Calculated properties

Formula	Symmetry	Case	Functional	Remark	Mean atomic volume [Å^3/atom]	experiment
Cs2Al2BiAsH2	P3m1	2 + 2 superlattice	r2SCAN	-	28	-
Hf$_{2}$RhTi$_{3}$	R$\bar{3}$m	-	PBEsol	-	17	-
ordered Mg$_{0.5}$Cd$_{0.5}$Te$_{0.5}$Se$_{0.5}$	P4mm	periodic 4/4 multilayer	PBEsol	-	24	-
damiaoite (In$_{2}$Pt)	-	-	MACE-MPA-0 (machine-learned potential)	-	23	volume = 21.48 Å³/atom (diffraction)
BaFeLa$_{2}$	R3m	-	HSE06	-	37	-
stannite Cu2CdGeSe4	I-42m	-	r2SCAN	-	23	-
KNaCu2Te2	P-3m1	-	PBEsol	-	26	-
Mg2YSiGe	Cmme	2 + 2 superlattice	r2SCAN	-	20	-
ordered Mg$_{2.5}$Cd$_{2.5}$Y	Pmma	periodic 2/2 multilayer	PET-OMat-S (machine-learned potential)	-	24	-
ordered RbSr$_{0.5}$Ca$_{0.5}$As$_{0.5}$P$_{0.5}$	Pmm2	periodic 1/1 multilayer	BEEF-vdW	-	37	-
ordered Cs$_{0.5}$Rb$_{0.5}$MgSb	P4mm	-	HSE06	-	36	-
FeN2	Pnnm	-	r2SCAN	-	8	-
CoIrTa	Pmma	periodic 2/2 multilayer	PET-OMat-S (machine-learned potential)	-	14	-
AgPSe	Pnma	-	r2SCAN	-	23	-
ZrRu2SiGe	Pmmn	2 + 2 superlattice	PET-OMAD-S (machine-learned potential)	-	16	-
ordered PtGeTe$_{0.5}$Se$_{0.5}$	P2$_{1}$	periodic 2/2 multilayer	HSE06	-	19	-
Al$_{2}$GaHfTiW	P2/m	periodic 2/2 multilayer	rMS-RPBEl	-	17	-
ordered Ta$_{0.5}$Nb$_{0.5}$	R$\bar{3}$m	-	PBEsol	-	18	-
AgCo$_{6}$IrNb$_{2}$Ta$_{2}$	R3m	periodic 1/1 multilayer	PBEsol	-	13	-
ordered KBr$_{0.5}$Cl$_{0.5}$	P4/mmm	periodic 1/1 multilayer	PET-OMat-S (machine-learned potential)	-	35	-
ordered Ta$_{0.5}$Nb$_{0.5}$Au$_{4}$Ag	P4/mmm	periodic 1/1 multilayer	r2SCAN	-	17	-
BPd$_{2}$	I4/mcm	-	r²SCAN+rVV10	-	12	BPd2 (Pnnm): volume = 12.47 Å³/atom (diffraction)
SSn	P2$_{1}$/m	-	r²SCAN+rVV10	-	24	SSn (Pnma): volume = 24.54 Å³/atom (diffraction)
Ag$_{2}$Cu$_{2}$ScSn	P$\bar{4}$m2	periodic 2/2 multilayer	PET-OMat-S (machine-learned potential)	doubtful: it relaxed to a cell whose proportions differ from the given one's by over 8%	18	-
Sc6SiGeS4	Pmmn	2 + 2 superlattice	HSE06	-	19	-
alpha-FeSi$_{2}$	-	-	SCAN	-	12	volume = 12.88 Å³/atom (diffraction)
lautite (AsCuS)	-	-	r2SCAN	-	19	volume = 19.37 Å³/atom (diffraction)
AuCdTi$_{2}$	P2$_{1}$/m	periodic 4/4 multilayer	PBEsol	-	17	-
ordered Cr$_{2}$As$_{0.5}$P$_{0.5}$	P4/mmm	periodic 1/1 multilayer	PBEsol	not the ground state	14	-
Mg2STe	I-42d	-	PBEsol	-	27	-
AlFePRu	Pmm2	periodic 2/2 multilayer	SevenNet-l3i5 (machine-learned potential)	-	14	-
Nb$_{2}$Ti	Cmcm	-	r2SCAN	-	18	-